First-principles data

r²SCAN run on KSr2Ca2Pt4Zn2P6 (P-3m1) finished: transport spin polarisation Pt (negative for minority spin) = 0.00 %, minimum plasma frequency over all directions = 0.07 eV, largest plasma energy ħω_p along any direction = 5.65 eV, bulk resistivity times mean free path, ρ0λ = 17.8 10⁻¹⁶ Ω m², ρ × λ (best axis) = 11.9 10⁻¹⁶ Ω m², rms Fermi velocity = 6.57 10⁵ m/s
r²SCAN run on Li6CaPb2Bi (Immm) finished: average volume per atom = 24.0 Å³ per atom
r²SCAN, without spin-orbit coupling, over all directions run on Na2AgPO4 (Pmn2_1) finished: CBM effective mass = 0.49 m_e
r²SCAN+rVV10 run on SiS2 (silicon(IV) sulfide) (Pmc2_1) finished: formation enthalpy = -0.70 eV atom⁻¹; vs observed: SiS2 (Ibam): formation enthalpy = -250 kJ/mol (298 K, thermochemical tables)
r²SCAN run on CaGa2N2(110) surface (Pnnm) (remark: perhaps lowered by a distortion) finished: surface energy σ = 1.33 J/m^2
PBEsol run on ScNb2MoC3H (P4/mmm) finished: calculated density = 7.09 g/cm³, decomposition energy ΔEd (compound minus competing phases) = 129 meV atom⁻¹, density of states at the Fermi level = 0.33 per eV per atom
r²SCAN run on ordered ScGa0.4Al2.6 (P4/m) finished: theoretical electronic band gap = 0.00 eV
Boltzmann equation in r²SCAN, with Ti's mass set to 54.9 run on TiGe2O6 (P4_2/mnm), temperature: 300, grain: 20, mass of: Ti, mass: 54.9 finished: directionally averaged κL at 300 K from the r2SCAN phonon BTE with one element's mass altered = 17.47 W/m-K, largest principal value of the r2SCAN BTE lattice thermal conductivity tensor at 300 K with the mass of one element artificially altered = 20.51 W/m-K, κ_lat along the lowest-conductivity axis (T = 300 K, BTE, r²SCAN, mass of one atomic species changed) = 15.95 W/m-K, lattice thermal conductivity anisotropy κ_max/κ_min at 300 K with one element's mass changed (BTE, r2SCAN) = 1.29, isotopically pure average lattice thermal conductivity at 300 K (r2SCAN, BTE, one element's mass changed) = 17.87 W/m-K, average frequency-normalised phonon broadening at 300 K from Boltzmann transport in r2SCAN with a modified mass for one element = 1.67 %
r²SCAN+rVV10 run on LiSrB2(101) surface (I4/mmm) finished: surface energy σ = 0.38 J/m^2
r²SCAN run on KAu4Ga6 (I4/mmm) finished: formation enthalpy = -0.26 eV atom⁻¹
r²SCAN+rVV10 run on LiBaYSe3 (Cmcm) finished: calculated density = 4.97 g/cm³, decomposition energy ΔEd (compound minus competing phases) = -25 meV atom⁻¹, cohesion energy = 4.85 eV atom⁻¹
r²SCAN run on Ag3IO6(110) surface (C2/m) finished: WF = 5.25 eV